Ga2TaNbO8 in Cm
functional: DFT (PBEsol)
cell volume per atom: 12.5 Å³/atom

CrB-type VB, uniaxial strain ε = -1.6% along [010]
functional: DFT (r2SCAN)
cell volume per atom: 8.9 Å³/atom
lab value: unstrained VB (Cmcm): volume = 9.43 Å³/atom (diffraction)

V<sub>2</sub>O<sub>3</sub> in Immm
functional: vdW-DF3-opt2
cell volume per atom: 9.8 Å³/atom
lab value: V2O3 (R-3c): volume = 9.88 Å³/atom (diffraction)

CrFeSe<sub>2</sub> in P-4m2
functional: r2SCAN+rVV10
remark: not the ground state; doubtful
cell volume per atom: 19.2 Å³/atom

CuZn<sub>3</sub>Te<sub>4</sub> in P-43m
functional: DFT (PBEsol)
cell volume per atom: 26.8 Å³/atom

rocksalt InN in Fm-3m, uniaxial strain ε = -1% along [111]
functional: DFT (LDA)
cell volume per atom: 12.3 Å³/atom
lab value: unstrained InN (P63mc): volume = 15.39 Å³/atom (diffraction)

Sn<sub>3</sub>S<sub>3</sub>Se<sub>2</sub>Te in R3
functional: DFT (LDA)
cell volume per atom: 24.1 Å³/atom

Sc<sub>3</sub>CuO<sub>6</sub> in P-1, +1.5% isotropic strain within the (010) plane
functional: MACE-MPA-0 (machine-learned potential)
cell volume per atom: 11.5 Å³/atom

Mg<sub>2</sub>ZnO<sub>3</sub> in Cmc2<sub>1</sub>
functional: rigid-ion Morse (force field)
cell volume per atom: 11.9 Å³/atom

YCuTe<sub>2</sub> in P-3m1
functional: PET-MAD-S 1.6 (machine-learned potential)
cell volume per atom: 26.0 Å³/atom

Ca3SeC3 in P-6m2, -1.5% uniaxial strain along [0001]
functional: SG4
cell volume per atom: 18.3 Å³/atom

BaSr2Mg6N6 in P-31m
functional: DFT (PBEsol)
cell volume per atom: 14.7 Å³/atom